Calculated properties

We ran DFT (PBEsol) on Hg2Mg2STe2Se (Amm2) and found that its polycrystalline shear wave velocity is 1.529 km s⁻¹ and its Debye temperature (elastic) is 165.9 K.

We ran WC on Pb4Zr3O10 (I4/mmm) and found that its formation energy is -2.30 eV/atom.

We ran HSE06 hybrid DFT on Ta3C2S (P63/mmc) and found that its DOS within ~0.4 eV of E_F is 0.271 states/eV per atom.

We ran HSEsol on Mo3Ir (Pm-3n) (at 7.5 GPa) and found that its calculated band gap E_g is 0.00 eV. Experiment gives Mo3Ir (Pm-3n) at ambient pressure a band gap of 0 eV (a metal, no gap).

When Mg2SnPbS2Se2 (Cm) is calculated with PBE0-1/3, the calculated band gap E_g is 2.51 eV.

When Cd2Mg3S2Te3 (R3m) ((0001) plane strained biaxially by +2%) is calculated with r2SCAN meta-GGA (remark: without LO-TO splitting), the maximum zone-center phonon frequency (no LO-TO splitting) is 305 1/cm.

When SrCdZn2In (Imm2) is calculated with r2SCAN meta-GGA, the electron-phonon resistivity at 300 K is 18.9 μΩ-cm.

We ran WC on LaSc2NSe2 (P-3m1) and found that its DOS within ~0.2 eV of E_F is 0.412 states/eV per atom.